When Zn2Cd2S3Se (P3m1, #156) is calculated with GW (G0W0@PBE), the calculated minimum direct band gap is 1.906 eV. When ScYN2 (P4/mmm) is calculated with LAK, the volume per atom is 13 Å^3/atom. We ran PBE+D3(BJ) on MoWSeTe3 (Pm, #6) (+2% biaxial (001) strain at constant perpendicular cell length) and found that its average distance from each atom to its closest neighbor is 2.701 Å, its shortest center-to-vertex distance in the Mo coordination polyhedron is 2.637 Å and its longest Mo bond length in the first coordination shell is 3.019 Å. We ran PBE on AlNi6Au (P4/mmm, #123) and found that its near-Fermi-level density of states (DOS, window half-width ≈ 0.2 eV) is 1.130 states/eV per atom, its spin polarisation near the Fermi level is -46.32 % and its highest spin moment of any atom is 0.362 μ_B. When Ni2Pt3CoFe2 (Pmm2, #25) is calculated with PBEsol, the a is 3.707 Å, the cell parameter along the b axis is 3.719 Å, the unit-cell edge length c is 7.299 Å, the density is 14.41 g/cm³, the average distance from each atom to its closest neighbor is 2.581 Å and the shortest center-to-vertex distance in the Pt coordination polyhedron is 2.568 Å. When Ti3ZrSi4 (Pm, #6) (P = 4 GPa) is calculated with PET-OMat-S (machine-learned potential), the volume per atom is 15 Å^3/atom. We ran WC on ZnK4P2 (C2221, #20) and found that its volume per atom is 31 Å^3/atom. In the lab, ZnK4P2 (R-3m) shows a volume of 34.53 Å³/atom (diffraction). We ran r²SCAN on TiAl2MgO6 (P4/mmm, #123) and found that its volume per atom is 9 Å^3/atom. We ran PBEsol on Sn3N4 (I-43d, #220) and found that its volume per atom is 15 Å^3/atom. We ran PBE on SnAlMn2Nd (P4/nmm, #129) and found that its formation energy is 0.0 eV atom⁻¹. When Pb3S2Se (P-3m1, #164) ((0001) biaxial strain, ε = -2%) is calculated with PBEsol, the lattice strain perpendicular to the (0001) planes is 2.184 %. When Al2GaBN4 (P3m1, #156) is calculated with LDA (remark: doubtful), the hole effective mass mh* harmonically averaged over directions is 0.513 m0. When LiInO2 (I41/amd) (-1.2% biaxial strain in the (001) plane) is calculated with PBEsol, the volume per atom is 11 Å^3/atom. We ran MACE-MPA-0 (machine-learned potential) on breithauptite (NiSb) (P63/mmc) (remark: without LO-TO splitting) and found that its maximum zone-center phonon frequency (no LO-TO splitting) is 245 1/cm. When Hg2AsBr (P3m1) is calculated with LDA, the near-Fermi-level density of states (DOS, window half-width ≈ 0.2 eV) is 0.144 states/eV per atom. We ran PBE on ZnPdFe2 (Pmm2, #25) and found that its a is 4.348 Å, its cell parameter along the b axis is 4.997 Å and its unit-cell edge length c is 8.581 Å. When GaInAs2 (R-3m, #166) (using the InGaTe2 cell parameters) is calculated with PBE, the near-Fermi-level density of states (DOS, window half-width ≈ 0.2 eV) is 0.773 states/eV per atom and the mean magnitude of the group velocity on the Fermi surface is 6.113 10⁵ m/s. When L10 AuNi (nonmagnetic calculation) is calculated with PBE, the volume per atom is 14 Å^3/atom. When a 2D form of GaTe is calculated with revTPSS, the ionization potential (IP) is 5.4 eV. We ran MACE-MPA-0 (machine-learned potential) on MgCo4O5 (R3m) and found that its softest optical mode frequency at q = 0 (negative if unstable) is 62.39 1/cm. We ran RPBE on B2 FeCo (-1% [110] uniaxial strain) and found that its calculated electronic band gap is 0.0 eV. Experiment gives unstrained FeCo (phase not stated) a band gap of 0 eV (metallic, no gap). We ran PBEsol+D3(BJ) on bayerite (H3AlO3) ((100) biaxial strain, ε = -1%) and found that its calculated electronic band gap is 5.6 eV. When ScZnInO4 (R3m) is calculated with PBEsol, the formation energy is -2.3 eV atom⁻¹. When Ni5PdFeMn (Pmm2, #25) is calculated with PET-OMat-S (machine-learned potential), the volume per atom is 12 Å^3/atom.